First-principles data

[r²SCAN] CaPtZn2 (R3m): volume = 20.7 A^3/atom
[PET-OMAD-S (machine-learned potential)] TaW5Au2 (P-4m2): volume = 16.1 A^3/atom
[r²SCAN] BiSF (P63mc): volume = 21.8 A^3/atom
[HSE] WMoRuPt (Pmmm): volume = 14.7 A^3/atom
[GGA-PBEsol] Zr3RhCu2Al3 (P-62m): volume = 16.5 A^3/atom
[HSE] LiAg3Cl4 (I-42m): volume = 25.6 A^3/atom
[PET-OMat-S+D3(BJ) (machine-learned potential)] W2S2SeTe (Cm): volume = 20.0 A^3/atom
[GGA-PBEsol] FeCo5Ni12 (Cmmm): volume = 10.4 A^3/atom
[GGA-PBEsol] Zr4Ta4Rh (I4/mmm): volume = 18.7 A^3/atom
[r²SCAN] Cu3InP2O8 (C2/m): volume = 11.4 A^3/atom
[r2SCAN+rVV10] LiCrBr4 (P2/m): volume = 24.3 A^3/atom
[MACE-MPA-0 (machine-learned potential)] WCo3 (Pmmn): volume = 11.6 A^3/atom [measured: WCo3 (P63/mmc): volume 11.69 Å³/atom (diffraction)]
[PET-OMat-S (machine-learned potential)] InGa5Al2As8 (C2): volume = 24.4 A^3/atom
[r²SCAN] RuRhPtAl3 (Amm2): volume = 13.5 A^3/atom
[vdW-DF2] MoCu3RuNi3 (Pmm2): volume = 13.4 A^3/atom
[PET-OMat-S (machine-learned potential)] LaRuIrB2 (I-4m2): volume = 15.9 A^3/atom